DFT results

According to PET-OMat-S (machine-learned potential), chalcopyrite CuInS2 (-2% biaxial strain in the (100) plane) has a volume of 21 Å^3/atom. As measured, unstrained CuInS2 (I-42d) has a volume of 21.20 Å³/atom (diffraction).
According to PBE, In5P3As2 (I-4m2) has a volume of 28 Å^3/atom.
According to r2SCAN, YbTe (Fm-3m) has a volume of 31 Å^3/atom. Measurements on it find a volume of 32.25 Å³/atom (diffraction).
According to PBEsol, monoclinic Ge2Sb2SeTe4 (Cm) (-1.6% biaxial strain in the (001) plane) has a volume of 28 Å^3/atom.